Calculated properties

r2SCAN gives a (001) film of CaGe (about 8 Å thick, with La for the outermost Ca) a density of states within about 0.2 eV of the Fermi level of 0.318 states/eV per atom.
PBE gives the (001) surface of MnP-type PtSi (thickness t = 12.0 Å) a work function of 4.7 eV. Experimentally, PtSi (Pnma) has a work function of 4.97 eV.
PBE predicts that a (110) slab of intermetallic LiPd2Sn (thickness ≈ 9 Å, Hf substituted for the outermost Sn) has a work function of 4.1 eV.
PBEsol predicts that intermetallic NaSn2 in Fmmm has a density of states within about 0.2 eV of the Fermi level of 0.421 states/eV per atom and a mean Fermi velocity of 9.370 10⁵ m/s.
PBEsol gives the (110) surface of zinc-blende BP (thickness t = 9.6 Å) a surface energy of 2.2 J/m².
r2SCAN predicts that rubidium replacing strontium (Rb_Sr) in SrAu2O4 (strontium gold oxide) in I41/a (1 out of 4) has a net spin moment of the cell of 0.998 μB and a largest spin moment on one atom of 0.072 μB.
HSE06 gives carbon replacing nitrogen (C_N) in a sheet of BN (1 out of 16) an electron affinity of 4.2 eV.
PBE gives ordered Ge0.4Si0.6 in C2/m a lattice constant a of 13.09 Å, a lattice constant b of 3.947 Å, a lattice constant c of 9.668 Å, a density of 3.506 g/cm³, a mean distance to the nearest neighbour of 2.396 Å and a β of the conventional cell of 119.5 °.
PBEsol predicts that bcc Li has a density of states within about 0.4 eV of the Fermi level of 0.490 states/eV per atom, a Drude plasma energy (mean over directions) of 6.695 eV and a resistivity times mean free path, ρλ (mean over directions) of 9.482 10⁻¹⁶ Ω m². In the lab, Li (Im-3m) shows a plasma energy of 6.4 eV (Drude fit to optical data).
PBEsol+D3(BJ) gives a neutral missing gallium atom (v_Ga) in ordered Ga0.25Al0.75P0.75As0.25 in Pmm2 (calculated in a cell of 32 atoms) (remark: doubtful) a net spin moment of the cell of 0.182 μB and a largest spin moment on one atom of 0.017 μB.
LDA gives silicon replacing aluminum (Si_Al) (next to 6 Al and 6 Ti) in intermetallic TiAl2 in I41/amd (1 out of 16) a lattice constant a of 3.884 Å, a lattice constant c of 23.91 Å, a mean distance from the doped site to its 12 nearest neighbours of 2.779 Å and a change in volume per atom of -0.943 %.
PBEsol gives a (100) slab of ZrO2 (zirconium oxide) (film thickness ~10 Å) a lattice constant a of 3.579 Å, a lattice constant b of 5.051 Å, a mean distance to the nearest neighbour of 2.028 Å and a height between the outermost atoms of 9.788 Å.